First-principles data

Pt₃Rh (Pm-3m), external pressure of 2 GPa | DFT-r2SCAN | atomic volume 15 Å3/atom
Ga₃Al₂BAs₆ (P3m1), biaxial ε_∥ = -0.8%, (0001) plane | DFT-r2SCAN | strain energy 1.543 meV atom⁻¹ | average in-plane stress (σ_xx + σ_yy)/2 (tensile > 0) -1.466 GPa
CsCl-type MnPd, biaxial ε_∥ = +2%, (110) plane | DFT-r2SCAN (remark: not the ground state) | atomic volume 15 Å3/atom; vs measured: unstrained MnPd (Pm-3m): volume 15.63 Å³/atom (diffraction)
LaHf₂Zn₃In₆ (C2/m) | AM05 (remark: doubtful: it includes the strain energy of another functional's geometry) | ΔE_f -0.2 eV/atom
CsLi₂TaS₄ (I-42m) | PET-MAD-S 1.6 (machine-learned potential) | elastic constant C44 6.54 GPa | highest zone-center phonon frequency of the computed cell 427.4 1/cm | VRH Poisson's ratio 0.339 | aggregate compressional wave velocity V_P 3.275 km s⁻¹ | transverse sound velocity v_t of the polycrystalline aggregate 1.615 km s⁻¹ | θ_D^el 181.2 K
Ca₂CuZn₃ (R-3m) | DFT-PBEsol | lowest ω_opt(Γ) (< 0 if imaginary) 103.8 1/cm | 300 K lattice-scattering resistivity in the basal plane 14.53 μΩ·cm | phonon-limited electrical resistivity ρ_c at 300 K 17.37 μΩ·cm | λ 0.399 | mean free path l_e of conduction electrons at 300 K 7.804 nm
PCl3 (P63), at 1 GPa | PBEsol+D3(BJ) | atomic volume 24 Å3/atom
CrSn₄ (Im-3m), in the CrAl₄ lattice | HISS | electronic DOS in a window of about ±0.2 eV centered on the Fermi energy 0.240 states/eV per atom | spin polarization P close to the Fermi level 2.31 % | largest single-site spin moment (m_max) 2.509 Bohr magnetons
BaNa2La (P4/mmm) | DFT (LDA) (remark: doubtful: it includes the strain energy of another functional's geometry) | ΔE_f 0.2 eV/atom
Ga₂AlP₂Sb (I-4m2) | PET-OMAD-S (machine-learned potential) | elastic constant C44 46.34 GPa | VRH Poisson's ratio 0.276 | hardness (Vickers, empirical estimate) 5.382 GPa | aggregate compressional wave velocity V_P 5.201 km s⁻¹ | transverse sound velocity v_t of the polycrystalline aggregate 2.893 km s⁻¹ | θ_D^el 338.5 K
Mn₄S₃Se (Cm) | DFT-PBEsol (remark: not the ground state) | lowest ω_opt(Γ) (< 0 if imaginary) 52.59 1/cm
In2Ga4N3Sb3 (P3m1) | DFT-r2SCAN | calculated bandgap 0.0 eV
V5Mo3 (P4/mmm) | DFT-HSE06 | atomic volume 14 Å3/atom
MgZnO2 (P4/mmm), +3% uniaxial strain along [110] | DFT-PBEsol | atomic volume 10 Å3/atom
Rb₂SeBr₄ (I4/mmm), (110) in-plane biaxial strain of +2%, no out-of-plane cell relaxation | rSCAN | calculated lowest direct bandgap 2.133 eV
Sr₂FeAuO₆ (R-3) | MACE-MPA-0 (machine-learned potential) (remark: not the ground state) | incompressibility 128 GPa
Ti₂MoSi₂ (C2/m) | DFT-r2SCAN | mean Si-site bond distance (CN = 12) 2.724 angstrom
ScGaAl2N4 (Cmmm), at 8 GPa | DFT-r2SCAN | lattice thermal conductivity (κ_xx + κ_yy + κ_zz)/3 at 300 K 20.03 W m⁻¹ K⁻¹ | isotropic average of the lattice thermal conductivity tensor at 300 K in the absence of isotopic disorder 20.17 W m⁻¹ K⁻¹
AlBNAs (R3m), -1% biaxial strain in the (11-20) plane | MS2 | strain energy 3.165 meV atom⁻¹ | average in-plane stress (σ_xx + σ_yy)/2 (tensile > 0) -4.067 GPa
In₄AlN₅ (R3m), uniaxial strain ε = -1.5% along [1-100] | PET-OMat-S (machine-learned potential) | strain energy 1.628 meV atom⁻¹ | uniaxial stress (tension positive) -2.357 GPa
Ca₂AlIn₃O₈ (Pm) | DFT-PBEsol | transverse sound velocity v_t of the polycrystalline aggregate 2.824 km s⁻¹ | θ_D^el 402.1 K
K2CaMgAs2 (P-4m2) | DFT-r2SCAN | static dielectric constant ε_0 12
Cd₂HgZnSe₃S (Pmm2), biaxial ε_∥ = -1.2%, (001) plane | PET-MAD-S 1.6 (machine-learned potential) | lowest ω_opt(Γ) (< 0 if imaginary) 21.02 1/cm
Sr₂In₃Sn (Cm) | DFT-r2SCAN | λ 0.592 | mean free path l_e of conduction electrons at 300 K 4.261 nm